Calculated properties

Q: What does HSE06@PBE give for GaN (10-10) (5.5 Å film)?
A: The VBM depth below vacuum is 6.6 eV.
Experiment gives GaN (P63mc) an ionisation energy of 7.5 eV (p-type; sum of electron affinity and band gap).

Q: What does PBEsol give for monoclinic BaSeO3 (010) (space group P21/m, no. 11) (8.5 Å film)?
A: The VBM depth below vacuum is 6.0 eV.

Q: What does PBEsol give for orthorhombic Mg5ZnO6 (010) (space group Cmmm, no. 65) (19.0 Å film)?
A: The VBM depth below vacuum is 4.3 eV.

Task: estimate the PBE result for monoclinic MgSiO3 (100) (space group C2/m, no. 12) (18.8 Å film).
Answer: VBM depth below vacuum 7.7 eV

Task: estimate the r²SCAN+rVV10 result for wurtzite InAs (10-10) (14.9 Å film).
Answer: VBM depth below vacuum 5.1 eV
In the lab, InAs (F-43m) shows an ionisation energy of 5.3 eV (photoemission threshold).

Task: estimate the HSE06 result for orthorhombic antiperovskite Ca3NAs (001) (13.3 Å film).
Answer: VBM depth below vacuum 2.4 eV

Task: estimate the PBEsol result for the (11-20) surface of InBP2 (space group R3m) (5.4 Å film).
Answer: VBM depth below vacuum 4.3 eV

Task: estimate the HSE06@PBE result for a (11-20) film of CdZn3S4 (about 8 Å thick (on the ordered crystal's own axes), with Te for the outermost S).
Answer: VBM depth below vacuum 6.7 eV

Q: What does HSE06@PBE give for a sheet of α-GeSe (space group Pnma) (3 layers)?
A: The VBM depth below vacuum is 4.8 eV.
When GeSe (orthorhombic (GeS-type, Pnma)) is measured, the ionisation energy is 5.47 eV (photoemission).

Task: estimate the PBEsol result for a freestanding sheet of Bi2SeTe2.
Answer: VBM depth below vacuum 5.4 eV

Task: estimate the r²SCAN+D3(BJ)-ATM result for orthorhombic Ag2S (100) (space group Cmcm, no. 63) (9.2 Å film).
Answer: VBM depth below vacuum 6.0 eV

Task: estimate the PBEsol result for the (11-20) surface of MgZnSe2 (space group R3m) (6.1 Å film).
Answer: VBM depth below vacuum 5.8 eV